Lattice constant c: calculated and measured

### YbFe2O4 (R-3m)
| source | value | notes |
|---|---|---|
| PBEsol | 24.14 Å | calculated |
| r²SCAN | 24.97 Å | calculated |
| r²SCAN+D3 | 24.9 Å | calculated |
| PBE | 25.47 Å | calculated |
| LDA | 24.29 Å | calculated |
| BLYP | 25.81 Å | calculated |
| vdW-DF2 | 25.87 Å | calculated |
| r²SCAN+D4 | 24.91 Å | calculated |
| experiment | 25.054 Å | X-ray diffraction |
| experiment | 25.11 Å | (1,1)-type |
| experiment | 25.2 Å | 298 K, powder x-ray diffraction |

### Ho (P63/mmc)
| source | value | notes |
|---|---|---|
| PBE | 5.908 Å | calculated |
| experiment | 5.617 Å | hcp, 293 K |
| experiment | 5.618 Å | hcp, 297 K |

### Ni2CsSe2 (I4/mmm)
| source | value | notes |
|---|---|---|
| PBE | 14.39 Å | calculated |
| experiment | 14.419 Å | powder X-ray diffraction |

### MgAlB4 (P6/mmm)
| source | value | notes |
|---|---|---|
| r²SCAN | 6.703 Å | calculated |
| experiment | 6.724 Å | 298 K, synchrotron X-ray powder diffraction |

### low cristobalite (SiO2)
| source | value | notes |
|---|---|---|
| PBE | 7.099 Å | calculated |
| r²SCAN | 6.932 Å | calculated |
| HSE06 | 7.086 Å | calculated |
| LDA | 6.871 Å | calculated |
| PBEsol | 7.036 Å | calculated |
| experiment | 6.948 Å | α-cristobalite |

### chalcopyrite CuInSe2 (I-42d)
| source | value | notes |
|---|---|---|
| rev-vdW-DF2 | 11.74 Å | calculated |
| LDA | 11.47 Å | calculated |
| PBEsol | 11.6 Å | calculated |
| r²SCANh | 11.66 Å | calculated |
| PBE0 | 11.71 Å | calculated |
| HSE06 | 11.72 Å | calculated |
| PBE+D3 | 11.65 Å | calculated |
| PBE | 11.81 Å | calculated |
| experiment | 11.614 Å | chalcopyrite, 300 K, slightly In-rich, X-ray powder diffraction |
| experiment | 11.642 Å | - |
| experiment | 11.62 Å | tetragonal |

### EuPd2Sn2 (P4/nmm)
| source | value | notes |
|---|---|---|
| PBE+U | 11.01 Å | calculated |
| PBEsol | 10.69 Å | calculated |
| experiment | 10.458 Å | single crystal, single-crystal X-ray diffraction |

### In2Te3 (R-3m)
| source | value | notes |
|---|---|---|
| PBE+D3(BJ) | 28.16 Å | calculated |
| experiment | 29.65 Å | tetradymite type, high-pressure phase |

### ThNi2Si2 (I4/mmm)
| source | value | notes |
|---|---|---|
| PBEsol | 9.432 Å | calculated |
| experiment | 9.551 Å | diffraction |

### Rb3CrO8 (I-42m)
| source | value | notes |
|---|---|---|
| PBEsol | 7.771 Å | calculated |
| HSE06 | 7.954 Å | calculated |
| experiment | 7.827 Å | powder X-ray diffraction |

### TlBiSe2 (R-3m)
| source | value | notes |
|---|---|---|
| PBE | 22.91 Å | calculated |
| r²SCAN | 22.83 Å | calculated |
| PBEsol | 22.18 Å | calculated |
| experiment | 22.33 Å | rhombohedral |

### LiYbPb (P-6m2)
| source | value | notes |
|---|---|---|
| r²SCAN | 10.72 Å | calculated |
| experiment | 10.921 Å | 293 K, diffraction |